ordered Mg0.5Hg0.5Te [R3m] / GW (G0W0 from PBE) / theoretical band gap 0.83 eV
Cs2ZrF4Br2 [P4/mmm] / DFT (LDA) / theoretical band gap 0.00 eV
CuNbO3 [R-3c], (0001) biaxial strain, ε = +2% / DFT-PBE / theoretical band gap 0.30 eV; vs expt.: unstrained CuNbO3 (C2/m): band gap = 2.0 eV (approximate value)
SnGe4Si [C2], under +3.6% shear between [100] and [010] / HSE06@PBE / theoretical band gap 0.63 eV
HgSnSTe [P4/mmm], under 4 GPa pressure / DFT (LDA) / theoretical band gap 0.00 eV
rutile germanium oxide / DFT-PBE / theoretical band gap 1.63 eV; vs expt.: band gap = 4.68 eV (rutile)
HTlO2 [Pa-3] / LAK / theoretical band gap 0.00 eV
Co4Pd3Ni [Amm2], (001) biaxial strain, ε = -1% / WC / theoretical band gap 0.00 eV
ordered Ge0.5Sn0.5O2 [Pmn2_1] / PBEsol+D3(BJ) / theoretical band gap 1.10 eV
GeSi2N4 [Pm], (001) biaxial strain, ε = -0.8% / PBE0@PBE / theoretical band gap 5.86 eV
L12 PdPt3 / DFT-PBEsol / theoretical band gap 0.00 eV
GeSi5 [P3m1] / WC / theoretical band gap 0.47 eV
Al3B5N8 [Amm2], under 6 GPa pressure / hybrid DFT (HSE06) / theoretical band gap 4.03 eV
CdI2 (cadmium(II) iodide) [R-3m] / DFT (LDA) / theoretical band gap 1.77 eV; vs expt.: CdI2 (P63mc): band gap = 3.47 eV (an indirect gap, at an unstated temperature, from the absorption edge)
Li2Nb2O3Se3 [R3] / DFT-PBE (remark: doubtful: the gap is so narrow that the bands may be crossed or inverted) / theoretical band gap 0.11 eV
ordered Cd0.75Hg0.25Te [P-43m], (001) biaxial strain, ε = +2% / HSE06@PBE / theoretical band gap 1.02 eV; vs expt.: Cd0.75Hg0.25Te (alloy, F-43m): optical gap = 1.15 eV (film, electrodeposited as x = 0.72, annealed at 300 C with Hg loss, optical absorption)
ScPbPBr2 [P-6m2] / DFT (LDA) / theoretical band gap 1.00 eV
ScAlO3 [C2/m] / DFT-PBE / theoretical band gap 4.08 eV
CoCuAl2 [Fm-3m], lattice fixed to that of RhCuAl2 / SCAN / theoretical band gap 0.00 eV
YIn2GaO6 [R3], +1% strain applied along the [1-100] axis / hybrid DFT (HSE06) / theoretical band gap 3.45 eV
ordered CdS0.1Se0.9 [Cm], under +4.5% shear between [010] and [100] / DFT-PBE / theoretical band gap 0.51 eV
Li4TiO4 (lithium orthotitanate) [Cmcm] / HSE03 / theoretical band gap 6.08 eV
ordered GaP0.2Sb0.8 [I-4] / DFT-PBE / theoretical band gap 0.34 eV
ordered Ni2Hf0.5Zr0.5Si2 [Cmmm] / rSCAN / theoretical band gap 0.00 eV